First-principles data

compound; symmetry; functional; result; lab value
orthorhombic LiCoSeS; I212121, no. 24; DFT-r2SCAN; "crystal density 3.63 g/cm^3; cohesive energy 3.61 eV atom⁻¹; N(E_F) 0.731 per eV per atom"; -
CsPbVO4; Pnma; DFT-r2SCAN; "crystal density 5.84 g/cm^3; energy above the convex hull of competing phases 15 meV/atom; cohesive energy 5.00 eV atom⁻¹"; -
monoclinic Li5Co3O8; C2/m, no. 12; r2SCAN+U; "maximum atomic magnetic moment μ_max 0.85 Bohr magnetons; magnetization 0.00 T; energetic preference for ferromagnetism over the lowest-lying alternative ordering -2 meV per magnetic atom"; -
cubic Ti6PtGe; Pm-3, no. 200; PBEsol with the coupling to phonons; γ 35.22 mJ/(mol K²); -
monoclinic CrAsO4; P21/c, no. 14; r2SCAN+U; net spin moment 0.00 μ_B/atom; -
trigonal SnP2S6; P312, no. 149; HSE06+D3; calculated E_gap 1.86 eV; SnP2S6 (layered rhombohedral R3): band gap = 2.3 eV (single crystal, UV-Vis-NIR transmission)
tetragonal KMgNiF6; P42/mmc, no. 131; r2SCAN+U; V/N 13.2 Å³/atom; -
tetragonal Re2GaAlGe2; P4/nmm, no. 129; DFT-r2SCAN; "crystal density 11.84 g/cm^3; energy above the convex hull of competing phases 38 meV/atom; cohesive energy 5.02 eV atom⁻¹"; -